First-principles data

At the GGA-PBE level, CuAu-type NiPt shows a near-Fermi-level density of states (DOS, window half-width ≈ 0.4 eV) of 1.421 states/eV per atom, a spin polarization near E$_F$ of -36.62 % and a largest local spin magnetic moment μ$_{spin}$ of 0.697 μ_B. When Ni0.5Pt0.5 (alloy, Fm-3m) is measured, the ordered moment is 0.28 μB (for Ni, magnetic diffuse neutron scattering). According to PBE+D3, a Br substitutional on S (BrS) (4-fold site) in hexagonal CuS (with 16.7% bromine) (remark: doubtful) has a near-Fermi-level density of states (DOS, window half-width ≈ 0.4 eV) of 0.573 states/eV per atom. According to PBE+D3(BJ), a neutral monovacancy (VSb) in gray antimony (Sb) (32-atom supercell) has a near-Fermi-level density of states (DOS, window half-width ≈ 0.4 eV) of 0.347 states/eV per atom. At the r²SCAN level, O1-LiTiS$_2$ shows a near-Fermi-level density of states (DOS, window half-width ≈ 0.4 eV) of 0.447 states/eV per atom. According to LDA, Pt$_2$GeSi (P2$_1$/c, monoclinic) has a near-Fermi-level density of states (DOS, window half-width ≈ 0.4 eV) of 0.268 states/eV per atom. According to GGA-PBE, a Bi substitutional on Sb (BiSb) in FeSb$_3$ skutterudite (1 of 24 replaced) has a near-Fermi-level density of states (DOS, window half-width ≈ 0.4 eV) of 0.726 states/eV per atom, a spin polarization near E$_F$ of -60.16 %, a total spin magnetic moment of the cell of 7.465 μ_B and a largest local spin magnetic moment μ$_{spin}$ of 0.925 μ_B. According to WC, Li$_2$CaAg$_3$ (P-3m1, trigonal) has a near-Fermi-level density of states (DOS, window half-width ≈ 0.4 eV) of 0.375 states/eV per atom. At the revPBE level, an atomically thin sheet of TaWS$_4$ shows a near-Fermi-level density of states (DOS, window half-width ≈ 0.4 eV) of 0.402 states/eV per atom. According to LDA, the neutral S vacancy ($\mathrm{Vac_{S}}$) (site 2 of 4) in WMo$_2$VS$_8$ (Imm2, orthorhombic) (24-atom supercell) has a near-Fermi-level density of states (DOS, window half-width ≈ 0.4 eV) of 0.258 states/eV per atom, a total spin magnetic moment of the cell of 0.002 μ_B and a largest local spin magnetic moment μ$_{spin}$ of 0.001 μ_B. According to r²SCAN, a neutral W-on-Mo antisite in WMoN2 (P-6m2) (36-atom cell) has a near-Fermi-level density of states (DOS, window half-width ≈ 0.4 eV) of 0.535 states/eV per atom. According to GGA-PBEsol, an Au substitutional on Li (AuLi) in LiPt$_3$CdZn$_3$ (P-4m2, tetragonal) (1 of 4 replaced) has a near-Fermi-level density of states (DOS, window half-width ≈ 0.4 eV) of 0.339 states/eV per atom. According to GGA-PBE, CsAuZrN$_2$ (P-4m2, tetragonal) has a near-Fermi-level density of states (DOS, window half-width ≈ 0.4 eV) of 0.081 states/eV per atom.